monoclinic Y3ZnSn3 in #12 was studied in r²SCAN, where its plasma energy ħω_p equals 2.36 eV, its rms Fermi velocity ⟨v_F²⟩^(1/2) equals 3.46 ×10⁵ m/s, its ρ0 × λ equals 32.8 ×10⁻¹⁶ Ω m², its lowest plasma frequency ωp equals 1.71 eV, its maximum plasma energy ħω_p equals 2.89 eV and its resistivity–mean free path product along the best axis equals 22.6 ×10⁻¹⁶ Ω m².
Within r²SCAN, hexagonal U2Al3C4 in #194 is found to have a plasma energy ħω_p of 1.44 eV, an rms Fermi velocity ⟨v_F²⟩^(1/2) of 1.14 ×10⁵ m/s, a ρ0 × λ of 31.0 ×10⁻¹⁶ Ω m², a lowest plasma frequency ωp of 0.43 eV, a maximum plasma energy ħω_p of 1.74 eV and a resistivity–mean free path product along the best axis of 21.4 ×10⁻¹⁶ Ω m².
Within r²SCAN, orthorhombic Sc2NiB6 in #55 is found to have a plasma energy ħω_p of 2.74 eV, an rms Fermi velocity ⟨v_F²⟩^(1/2) of 2.87 ×10⁵ m/s, a ρ0 × λ of 20.1 ×10⁻¹⁶ Ω m², a lowest plasma frequency ωp of 2.00 eV, a maximum plasma energy ħω_p of 3.68 eV and a resistivity–mean free path product along the best axis of 11.9 ×10⁻¹⁶ Ω m².
orthorhombic La2YZnTe5 in #36 was studied in r2SCAN+rVV10, where its plasma energy ħω_p equals 2.03 eV, its rms Fermi velocity ⟨v_F²⟩^(1/2) equals 4.50 ×10⁵ m/s, its ρ0 × λ equals 56.5 ×10⁻¹⁶ Ω m², its lowest plasma frequency ωp equals 0.90 eV, its maximum plasma energy ħω_p equals 2.77 eV and its resistivity–mean free path product along the best axis equals 31.8 ×10⁻¹⁶ Ω m².
tetragonal Ca4Mg3Al in #123 was studied in r²SCAN, where its plasma energy ħω_p equals 4.88 eV, its rms Fermi velocity ⟨v_F²⟩^(1/2) equals 6.45 ×10⁵ m/s, its ρ0 × λ equals 14.2 ×10⁻¹⁶ Ω m², its lowest plasma frequency ωp equals 4.48 eV, its maximum plasma energy ħω_p equals 5.07 eV and its resistivity–mean free path product along the best axis equals 13.1 ×10⁻¹⁶ Ω m².
Within r2SCAN+rVV10, 1T-TiSe2 in #164 is found to have a plasma energy ħω_p of 1.64 eV, an rms Fermi velocity ⟨v_F²⟩^(1/2) of 3.63 ×10⁵ m/s, a ρ0 × λ of 76.4 ×10⁻¹⁶ Ω m², a lowest plasma frequency ωp of 0.62 eV, a maximum plasma energy ħω_p of 1.96 eV and a resistivity–mean free path product along the best axis of 56.2 ×10⁻¹⁶ Ω m². Measurements on it find a plasma energy of 0.992 eV (single crystal, in the basal plane, 300 K, Drude-Lorentz fit to infrared reflectance).
orthorhombic AuInSn2 in #63 was studied in r²SCAN, where its plasma energy ħω_p equals 6.37 eV, its rms Fermi velocity ⟨v_F²⟩^(1/2) equals 9.98 ×10⁵ m/s, its ρ0 × λ equals 12.6 ×10⁻¹⁶ Ω m², its lowest plasma frequency ωp equals 4.77 eV, its maximum plasma energy ħω_p equals 7.22 eV and its resistivity–mean free path product along the best axis equals 10.3 ×10⁻¹⁶ Ω m².
Within r2SCAN+rVV10, Nb3VS8 in R-3m is found to have a plasma energy ħω_p of 1.93 eV, an rms Fermi velocity ⟨v_F²⟩^(1/2) of 2.65 ×10⁵ m/s, a ρ0 × λ of 38.0 ×10⁻¹⁶ Ω m², a lowest plasma frequency ωp of 0.62 eV, a maximum plasma energy ħω_p of 2.32 eV and a resistivity–mean free path product along the best axis of 26.5 ×10⁻¹⁶ Ω m².
Within r²SCAN, hexagonal CaMg3Ag2 in #194 is found to have a plasma energy ħω_p of 5.84 eV, an rms Fermi velocity ⟨v_F²⟩^(1/2) of 8.69 ×10⁵ m/s, a ρ0 × λ of 13.0 ×10⁻¹⁶ Ω m², a lowest plasma frequency ωp of 5.47 eV, a maximum plasma energy ħω_p of 6.02 eV and a resistivity–mean free path product along the best axis of 12.2 ×10⁻¹⁶ Ω m².
Within r²SCAN, HfCo3Al2 in P-3m1 is found to have a plasma energy ħω_p of 3.06 eV, an rms Fermi velocity ⟨v_F²⟩^(1/2) of 4.20 ×10⁵ m/s, a ρ0 × λ of 23.7 ×10⁻¹⁶ Ω m², a lowest plasma frequency ωp of 2.85 eV, a maximum plasma energy ħω_p of 3.16 eV and a resistivity–mean free path product along the best axis of 22.7 ×10⁻¹⁶ Ω m².
Within r²SCAN, La4CoAu in C2/c is found to have a plasma energy ħω_p of 2.03 eV, an rms Fermi velocity ⟨v_F²⟩^(1/2) of 2.32 ×10⁵ m/s, a ρ0 × λ of 29.5 ×10⁻¹⁶ Ω m², a lowest plasma frequency ωp of 1.78 eV, a maximum plasma energy ħω_p of 2.21 eV and a resistivity–mean free path product along the best axis of 24.9 ×10⁻¹⁶ Ω m².
Within r²SCAN, tetragonal Mg6RhPd in #139 is found to have a plasma energy ħω_p of 5.47 eV, an rms Fermi velocity ⟨v_F²⟩^(1/2) of 7.92 ×10⁵ m/s, a ρ0 × λ of 13.9 ×10⁻¹⁶ Ω m², a lowest plasma frequency ωp of 4.89 eV, a maximum plasma energy ħω_p of 5.74 eV and a resistivity–mean free path product along the best axis of 13.1 ×10⁻¹⁶ Ω m².
monoclinic Y6AgTe5 in #12 was studied in r2SCAN+rVV10, where its plasma energy ħω_p equals 2.24 eV, its rms Fermi velocity ⟨v_F²⟩^(1/2) equals 3.94 ×10⁵ m/s, its ρ0 × λ equals 41.1 ×10⁻¹⁶ Ω m², its lowest plasma frequency ωp equals 2.19 eV, its maximum plasma energy ħω_p equals 2.30 eV and its resistivity–mean free path product along the best axis equals 39.3 ×10⁻¹⁶ Ω m².
Within r²SCAN, monoclinic Ti6NbIn3 in #11 is found to have a plasma energy ħω_p of 1.54 eV, an rms Fermi velocity ⟨v_F²⟩^(1/2) of 1.69 ×10⁵ m/s, a ρ0 × λ of 38.0 ×10⁻¹⁶ Ω m², a lowest plasma frequency ωp of 1.28 eV, a maximum plasma energy ħω_p of 1.71 eV and a resistivity–mean free path product along the best axis of 32.2 ×10⁻¹⁶ Ω m².
Ce8TaS17 in C2/m was studied in r²SCAN, where its plasma energy ħω_p equals 0.25 eV, its rms Fermi velocity ⟨v_F²⟩^(1/2) equals 0.24 ×10⁵ m/s, its ρ0 × λ equals 216 ×10⁻¹⁶ Ω m², its lowest plasma frequency ωp equals 0.15 eV, its maximum plasma energy ħω_p equals 0.36 eV and its resistivity–mean free path product along the best axis equals 121 ×10⁻¹⁶ Ω m².
trigonal BiPtTeO6 in #163 was studied in r²SCAN, where its plasma energy ħω_p equals 2.29 eV, its rms Fermi velocity ⟨v_F²⟩^(1/2) equals 3.82 ×10⁵ m/s, its ρ0 × λ equals 36.2 ×10⁻¹⁶ Ω m², its lowest plasma frequency ωp equals 2.26 eV, its maximum plasma energy ħω_p equals 2.36 eV and its resistivity–mean free path product along the best axis equals 34.2 ×10⁻¹⁶ Ω m².